Simulation summary

SrZn2Al6 in P4/mmm, Ca substituting for Sr, 1 in 4 | r²SCAN (remark: doubtful) | DOS near EF (about ±0.4 eV): 0.376 states/eV per atom
Cs2NaMnH6 in P-3m1, No. 164, neutral H vacancy, 30-atom supercell, elemental reference states | HSE06 (remark: doubtful: it includes the strain energy of another functional's geometry) | energy of formation: 0.07 eV
Na6H2Cl3F in Cm | r2SCAN+D3(BJ) (remark: doubtful: it includes the strain energy of another functional's geometry) | enthalpy of mixing ΔH_mix from the P-3m1 end members Na3HF2 and Na3HCl2: 33.58 meV per atom
ordered Ge2.5Si4.5C in Pmm2, No. 25, substitutional As on the Ge site (next to 1 C), substituted fraction x = 1/20 | BEEF-vdW (remark: doubtful: it includes the strain energy of another functional's geometry) | energy of substitution: 0.64 eV
BaFe2Al9 in P6/mmm, No. 191, substitutional Pt on the Fe site, substituted fraction x = 1/4 | r²SCAN | energy of substitution: -2.41 eV
NbCoAl in I4mm, No. 107, substitutional Ti on the Nb site, substituted fraction x = 1/9 | r²SCAN | energy of substitution: -0.30 eV
YScIn2N4 in P21/m, No. 11 | PBEsol | frequency of the lowest Γ-point optical mode (negative values denote imaginary frequencies): 84.73 cm^-1
L21 TaNi2Al, (110) surface plane, t_film = 6.3 Å | MGGAC | electron work function: 4.55 eV
Ta3MoGa2C2 in P3m1, No. 156, substitutional Ge on the Ga site (next to 6 Ga and 6 Ta), substituted fraction x = 1/8 | PBEsol | DOS near EF (about ±0.4 eV): 0.424 states/eV per atom
Ca2CdAsSb in Cmc21, No. 36 | PBEsol | atomic volume: 27.0 A^3/atom
hafnium diantimonide in I4/mcm, No. 140 | PBEsol | atomic volume: 23.1 A^3/atom; vs measured: HfSb2 (Pnnm): volume 24.00 Å³/atom (diffraction)
CaPdSeO6 in P312, No. 149, (11-20) surface plane, t_film = 7.5 Å | HISS | ionization potential (IP): 8.23 eV